Y2HfGeO7 (Cm) by MACE-MPA-0 (machine-learned potential) => ΔHf -3.21 eV atom⁻¹
Cs3P (Fm-3m), at 2 GPa by PBE+D3(BJ) => volume 36.1 A^3/atom
Ti2TaVSi4 (Pmmm) by PET-OMat-S (machine-learned potential) (remark: without LO-TO splitting) => maximum zone-center phonon frequency (no LO-TO splitting) 409 cm⁻¹
BaEuRu4Al6 (P6/mmm) by MACE-MPA-0 (machine-learned potential) (remark: doubtful: it relaxed to a cell whose proportions differ from the given one's by over 8%) => wavenumber of the lowest-lying optical phonon at the Brillouin zone centre (negative if imaginary) -89.98 cm⁻¹
WMoS2Se2 (P-6m2), +1% equibiaxial strain in (0001) by PBE+D3(BJ) (remark: without LO-TO splitting) => maximum zone-center phonon frequency (no LO-TO splitting) 450 cm⁻¹
BaRu2 (P6/mmm) by r²SCAN => volume 25.8 A^3/atom
TiZn2 Laves phase, +1.5% equibiaxial strain in (0001) by BLYP => volume 15.6 A^3/atom [expt.: unstrained TiZn2 (P63/mmc): volume = 15.19 Å³/atom (diffraction)]
InAlSb2 (R3m) by PBE+D3 (remark: without LO-TO splitting) => maximum zone-center phonon frequency (no LO-TO splitting) 308 cm⁻¹
La2Y3LuO9 (Cm), -3% equibiaxial strain in (100) by PBE => me* 1.14 m_e
V2WCrN2 (P4mm) by PBE => mean density of states in a window of roughly ±0.2 eV centred on EF 0.506 states/eV per atom
HfNbZrTiO8 (I-4), +3.6% (001) biaxial strain, out-of-plane dimension fixed by PBE => highest spin moment of any atom 0.470 μB, mean in-plane normal stress in the tension-positive convention 15.66 GPa
Ti2WGe6 (C222), +1.5% biaxial strain in the (001) plane by MACE-MPA-0 (machine-learned potential) => strain energy 5.429 meV atom⁻¹, mean in-plane normal stress in the tension-positive convention 3.613 GPa